Calculated properties

Crystal  Symmetry  Case  Method  Remark  Result  expt.
HfTaS₂Te₂  P3m1  -  LDA  doubtful: it includes the strain energy of another functional's geometry  formation energy -0.95 eV/atom  -
C₆H₇NO₃  P2₁/m  at 1.5 GPa  rVV10  -  volume 8.4 Å³/atom  C6H7NO3 (P21/m) at ambient pressure: volume = 9.54 Å³/atom (200 K, diffraction)
GaAl₂PAs₂  Imm2  -1% biaxial strain in the (100) plane  GFN1-xTB (tight binding)  -  energy relative to the unstrained cell 1.764 meV/atom; mean in-plane stress, positive in tension -1.289 GPa  -
FePd₃  Pmmn  spins up-up-down-down  GGA-PBEsol  -  magnetic moment 0.00 μB/atom  FePd3 (Cu3Au type, Pm-3m): saturation moment per atom = 1 μB (approximate value)
Ta₆CrOsRu₄  Immm  -  HSE06  -  density of states within about 0.4 eV of the Fermi level 0.630 states/eV per atom  -
C₇Cl₉N  Fdd2  -  HSE06+D3(BJ)  -  theoretical smallest direct gap 4.578 eV  -
NbMoSe₄  Pmma  -  r2SCAN+D3(BJ)  -  density of states within about 0.4 eV of the Fermi level 0.517 states/eV per atom; energy relative to the Pmmn order 0.792 meV/atom  -
CO₂  R3̄m  -  PBEsol+D4  -  theoretical smallest direct gap 7.280 eV  -
Ag2CaSiS4  Pmn21  +3% biaxial strain in the (001) plane  GGA-PBEsol  -  onset of strong absorption (10 per μm) 2.961 eV; reflectance at 589 nm 23.62 %; refractive index at 589 nm 2.891; extinction coefficient at 589 nm 0.037; refractive index at 193 nm 1.994; extinction coefficient at 193 nm 1.442  -
Ag2HgSiSeTe3  P1  -  GGA-PBEsol  -  formation energy -0.04 eV/atom  -
Li₂GeTe₃  Imm2  -  HSE06  -  theoretical band gap 0.63 eV  -
SnReSe4  C2/m  -  r2SCAN+rVV10  -  mean distance from the Re site to its 6 nearest neighbours 2.554 Å  -
CrPtF₆  P1̄  spins alternating (001) planes  GGA-PBEsol  -  volume 12.3 Å³/atom  -
CuAgSbO₃  Pc  at 10 GPa  GGA-PBEsol  -  theoretical smallest direct gap 1.500 eV  -
SrAg₂Sn₂  P4/nmm  -  r2SCAN+rVV10+SOC  doubtful  density of states within about 0.2 eV of the Fermi level 0.459 states/eV per atom  -
Rb₄CuAu₃O₈  Cm  at 1.5 GPa  HSE06  -  volume 20.3 Å³/atom  -
3R-CuAlO₂  -  +1% uniaxial strain along [0001]  LAK  -  electron effective mass 0.69 m_e  -
RhAgNiAl₅  P3m1  at 6 GPa  SCAN  -  density of states within about 0.2 eV of the Fermi level 0.211 states/eV per atom  -
BaSrPb  P4/nmm  on the lattice of BaCaPb  N12  -  bulk modulus 28 GPa  -
Na₂BeSnP₂  P3m1  on the lattice of Na2BeGeP2  HSE06  -  theoretical band gap 1.10 eV  -
GaCl₃  P1̄  at 8 GPa  r2SCAN+D3(BJ)  -  volume 19.7 Å³/atom  GaCl3 (C2/m) at ambient pressure: volume = 29.31 Å³/atom (diffraction)
Ru  Fm3̄m  -  r²SCAN  -  lattice constant a 3.785 Å; density 12.38 g/cm³; mean distance to the nearest neighbour 2.677 Å; shortest distance from Ru to its first shell of neighbours 2.677 Å; longest distance from Ru to its first shell of neighbours 2.677 Å  Ru (P63/mmc): density = 12.45 g/cm³ (wrought metal)
Ba4MgO5  I4/m  -  BLYP  doubtful: it includes the strain energy of another functional's geometry  formation energy -2.54 eV/atom  -
rock-salt ZnO  -  -1.5% uniaxial strain along [111], other dimensions held  TASK  -  theoretical smallest direct gap 3.934 eV  unstrained ZnO (wurtzite, P63mc): band gap = 3.4 eV (300 K)